{"compound": "MoO8V2", "space_group": "#35", "system": "+1% biaxial strain parallel to (010)", "method": "GGA-PBEsol", "volume [Å³/atom]": 13.0, "experiment": "unstrained MoO8V2 (Cmm2): volume = 13.18 Å³/atom (diffraction)"}
{"compound": "Ge2Os2Pu", "space_group": "#139", "method": "PET-OMat-S (machine-learned potential)", "remark": "without LO-TO splitting", "maximum zone-center phonon frequency (no LO-TO splitting) [cm⁻¹]": 257}
{"compound": "C15 CaPt2", "space_group": "Fd-3m", "system": "on the lattice of CaRh2", "method": "GGA-PBEsol", "lowest Γ-point phonon frequency excluding acoustic modes (imaginary reported as negative) [cm⁻¹]": 69.30}
{"compound": "CCl2Eu2N2", "space_group": "#12", "method": "MACE-MPA-0 (machine-learned potential)", "formation energy from the elements [eV atom⁻¹]": -1.63}
{"compound": "F4O2Rb2Te", "space_group": "#87", "method": "mBJ", "calculated band gap [eV]": 5.86}
{"compound": "MgSe", "space_group": "#166", "method": "B3LYP", "calculated minimum direct energy gap [eV]": 3.891, "experiment": "MgSe (zinc blende, F-43m): band gap = 4.05 eV (300 K)"}
{"compound": "AsLa2N", "space_group": "#123", "system": "uniaxial strain ε = +2.4% along [110]", "method": "HSEsol", "remark": "doubtful: the gap is so narrow that the bands may be crossed or inverted", "calculated minimum direct energy gap [eV]": 0.090}
{"compound": "MnCuSi2", "space_group": "P21", "method": "PET-OMat-S (machine-learned potential)", "bulk modulus [GPa]": 172}